K2HfTe3 (#12) by r²SCAN → V/N 35.2 Å^3/atom
LaCu2Sb2 (151) surface (#63) by r2SCAN+rVV10 → work function 4.20 eV
La4Cu (#87) by anisotropic Eliashberg theory in PBEsol → superconducting transition temperature from anisotropic Eliashberg theory 7.0 K
Ag3In2 (0001) surface (#164) by r²SCAN → surface energy γ 0.89 J m⁻²
RbTl2Sn2 (100) surface (#139) by r2SCAN+rVV10 → surface energy γ 0.48 J m⁻²
Cd2SbTe (P-6m2) by r2SCAN+rVV10 → intraband plasma frequency for a-axis polarisation 5.27 eV, intraband plasma frequency for b-axis polarisation 5.27 eV, c-axis plasma frequency 2.91 eV, plasma frequency maximized over polarization directions 5.27 eV
Sc4Ga4O11 (P1) by r2SCAN+rVV10 → shear modulus G 74 GPa, E 190 GPa
stannite Cu2ZnGeTe4 (102) surface by r²SCAN → surface energy γ 0.39 J m⁻²
Sc2CdN (Cmcm) by r²SCAN → compression modulus 103 GPa
ZrTi2O (#65) by isotropic Eliashberg theory in r2SCAN → superconducting Tc within the isotropic approximation to Eliashberg theory 0.0 K
SnGe4Te4Se (#160), temperature: 300 by PBEsol → lattice thermal conductivity along the most conductive direction at 300 K from the Boltzmann transport equation with PBEsol 2.47 W/(m K), orientation-averaged κph at 300 K with all elements monoisotopic, from PBEsol Boltzmann transport 2.33 W/(m K), proportion of heat-carrying phonon scattering caused by 4-phonon interactions at 300 K (Peierls-Boltzmann equation, DFT-PBEsol) 17.0 %, thermal-conductivity-weighted median phonon mean free path Λ50 at 300 K (Boltzmann transport, PBEsol) 8.7 nm, phonon thermal conductivity in the a direction at 300 K from the BTE with PBEsol force constants 2.47 W/(m K), lattice thermal conductivity along the b axis at 300 K from the Boltzmann transport equation with PBEsol 2.47 W/(m K)
Mg3TcN4 (001) surface (#31) by r²SCAN → surface energy γ 1.23 J m⁻²
tetrapalladium sulfide (#114) by r²SCAN → ρ(300 K) for 8 nm × 8 nm wire (r2SCAN, SOC-corrected where applicable) 66.4 micro-ohm cm, τ_Drude(300 K) 11.4 fs, Ziman resistivity ρe-ph at T = 77 K (r²SCAN plus SOC correction, if any) 10.74 micro-ohm cm, unscreened plasma frequency ωp from the r²SCAN functional 2.67 eV, relative increase in electron-phonon resistivity with temperature at 300 K in r²SCAN (spin-orbit correction included, if any) 0.357 % per K, ρ_max/ρ_min over directions (r2SCAN, SOC-corrected where applicable) 2.07
Zn2CoTa2O8 (#15) by r²SCAN → D_calc 7.76 g/cm^3, decomposition energy ΔEd (compound minus competing phases) 16 meV per atom, E_coh 5.88 eV/atom
Ni3Ge2 (#62) by r2SCAN, harmonic → highest r2SCAN phonon frequency 344 1/cm, DFT (r2SCAN) frequency of the lowest-lying period-doubling lattice mode (imaginary taken as negative) 48 1/cm, ratio of the frequencies just above and just below the lowest phonon gap in r2SCAN (1 for a gapless spectrum) 1, RMS displacement of Ge along one axis at 0 K (r2SCAN) 0.0407 Å, average vibrational frequency of Ge (r2SCAN) 169 1/cm, mean force constant of Ge (r2SCAN) 141 N/m
Ag2SnSeS2 (100) surface (#36) by r2SCAN+rVV10 → surface energy γ 0.31 J m⁻²
Cs2IrOCl5 (#107) by r²SCAN → compression modulus 12 GPa
Tb2NiIr (P21/m) by r²SCAN → compression modulus 96 GPa
SrPrAl3O7 (#35) by HSE06 (remark: 4f levels left out) → calculated band-gap energy 5.97 eV
CuHg2AlTe4 (Pmn21) by r2SCAN+rVV10 → phononic thermal conductivity κph parallel to the crystallographic a axis at 300 K from the BTE at the r2SCAN level 1.32 W/(m K), lattice thermal conductivity along the b axis at 300 K (BTE, r2SCAN) 0.79 W/(m K), lattice contribution to the c-axis thermal conductivity at 300 K from Boltzmann transport theory at the r2SCAN level 0.98 W/(m K), MFP below which phonons contribute 50% of κ_lat at 300 K (r²SCAN, BTE) 36.5 nm, isotropic average of the lattice thermal conductivity tensor at 300 K without isotopic disorder (phonon Boltzmann equation, r2SCAN meta-GGA) 1.03 W/(m K), r2SCAN BTE 4ph share of heat-carrying phonon scattering at T = 300 K 26.4 %
Hg5Pb (102) surface (#59) by r2SCAN+rVV10 → surface energy γ 0.44 J m⁻²
BaIrGa6 (#123) by r²SCAN → compression modulus 79 GPa
RbCuO2 (#63) by r²SCAN → calculated band-gap energy 1.29 eV
scheelite-type yttrium orthovanadate (#88) by r2SCAN+rVV10 → compression modulus 160 GPa [observed: bulk modulus 138 GPa (powder, high-pressure XRD)]